When PtCu₃ (#12) (-1.5% biaxial strain in the (100) plane) is calculated with DFT-PBEsol, the volume is 12 Å³/atom.
We ran DFT (LDA) on LaY (#187) (at 4 GPa) and found that its lattice constant a is 3.437 Å, its lattice constant c is 5.600 Å, its density is 6.604 g/cm³, its mean distance to the nearest neighbour is 3.432 Å and its shortest distance from Y to another atom is 3.432 Å.
We ran DFT (r2SCAN) on CaTiO₂F₂ (#160) (remark: doubtful: it includes the strain energy of another functional's geometry) and found that its formation energy is -3.5 eV/atom.
We ran DFT (LDA) on Fe₂Co₃Ag₃ (#99) and found that its volume is 13 Å³/atom.
When Ga4Al2P3As3 (P3m1) (+0.5% uniaxial strain along [11-20]) is calculated with DFT-PBEsol, the volume is 22 Å³/atom.
When Ti₂HfO₅ (#8) (+2.4% biaxial strain in the (001) plane) is calculated with GFN1-xTB (tight binding), the volume is 11 Å³/atom.
When zinc-blende MgSe (F-43m) is calculated with AM05, the formation energy is -1.2 eV/atom. As measured, MgSe (phase not stated) has a formation enthalpy of -65.2 kcal/mol (298 K).
When TaNbS₃Se (#156) (+1.6% biaxial strain in the (0001) plane, other dimensions held) is calculated with PBE+D3(BJ), the mean distance to the nearest neighbour is 2.500 Å, the shortest distance from Ta to its first shell of neighbours is 2.468 Å and the longest distance from Ta to its first shell of neighbours is 2.609 Å.
We ran DFT-PBEsol on elemental cerium (#63) and found that its energy relative to the fcc structure is 20.18 meV/atom.
When bcc elemental iron (#229) (+2.25% uniaxial strain along [110]) is calculated with MEAM (force field), the volume is 12 Å³/atom. In experiments on unstrained Fe (Im-3m), the volume is 11.70 Å³/atom (8 K, diffraction).
When In₂GaAlO₆ (#187) (-2% biaxial strain in the (11-20) plane) is calculated with MACE-MPA-0 (machine-learned potential), the energy relative to the unstrained cell is 7.346 meV/atom and the mean in-plane stress, positive in tension is -5.035 GPa.
When ordered Si₀.₅Ge₀.₅ (#166) is calculated with DFT-PBE, the volume is 22 Å³/atom.
We ran DFT (LDA) on a sheet of VHfS2Se2 and found that its net magnetic moment is 0.2 μB/atom.
When InAu₃O₂ (#51) is calculated with DFT-PBEsol, the density of states within about 0.4 eV of the Fermi level is 0.210 states/eV per atom.
When MgB2TiO6 (R-3) is calculated with DFT-PBE, the shear modulus (Hill average) is 84.11 GPa, the Young's modulus (Hill average) is 210.5 GPa, the elastic constant C11 is 330.1 GPa, the elastic constant C12 is 93.47 GPa and the elastic constant C13 is 70.10 GPa.
When SnGeSi4N8 (Pm) (+1.2% uniaxial strain along [100]) is calculated with DFT-PBE, the longest distance from Sn to its first shell of neighbours is 2.038 Å and the mean transverse strain is -0.297 %.
We ran DFT-PBEsol on KLaSn2O6 (P4/mmm) (+1.6% biaxial strain in the (100) plane) and found that its energy relative to the unstrained cell is 6.512 meV/atom and its mean in-plane stress, positive in tension is 4.988 GPa.
When ordered Sc₀.₅Ga₀.₅N (#156) (+1.5% biaxial strain in the (11-20) plane) is calculated with DFT-PBEsol, the volume is 13 Å³/atom.
When AlBN₂ (#160) is calculated with DFT (LDA), the formation energy is -1.5 eV/atom.
When W3MoSe8 (P-6m2) (-2% biaxial strain in the (0001) plane) is calculated with DFT (LDA), the computed smallest direct gap is 1.538 eV.
We ran DFT-PBE on In3GaNAs3 (R3m) and found that its volume is 25 Å³/atom.
We ran DFT (r2SCAN) on a two-dimensional structure of zirconium disulphide (+1.5% uniaxial strain along a shortest lattice vector) and found that its energy relative to the unstrained cell is 2.038 meV/atom and its uniaxial stress, positive in tension is 1.140 N/m.
When Si₃C (#160) (-3% uniaxial strain along [0001]) is calculated with Tersoff (force field), the volume is 14 Å³/atom.
We ran DFT-PBEsol on GaY₂N₃ (#156) and found that its bulk modulus is 123 GPa.
We ran DFT (r2SCAN) on ordered InP₀.₅As₀.₅ (#31) and found that its transverse speed of sound in a polycrystal is 2.478 km/s and its elastic Debye temperature is 274.0 K.
When TaAlCSi (#160) (on the lattice of ZrAlCSi) is calculated with DFT-PBE, the density of states within about 0.2 eV of the Fermi level is 0.332 states/eV per atom and the mean Fermi velocity is 5.757 10⁵ m/s.
We ran DFT-PBEsol on ordered Hf₀.₅Zr₀.₅O₂ (#8) (on the lattice of HfTiO4) and found that its computed band gap is 4.8 eV.
We ran PBE0 on Sc₂InGaO₆ (#164) and found that its computed band gap is 4.5 eV.
We ran PBE+U on CsK₂Ni₂F₉ (#194) and found that its volume is 17 Å³/atom.
When Bi₂TaSe₃ (#156) is calculated with DFT-PBE (remark: doubtful: it includes the strain energy of another functional's geometry), the formation energy is -0.2 eV/atom.
When Pt₂Ru₂GeSi₃ (#6) is calculated with PET-OMat-S (machine-learned potential), the volume is 15 Å³/atom.
We ran DFT-PBEsol on BST 50/50 (#99) (-0.8% uniaxial strain along [110]) and found that its energy relative to the unstrained cell is 0.803 meV/atom and its uniaxial stress, positive in tension is -2.356 GPa.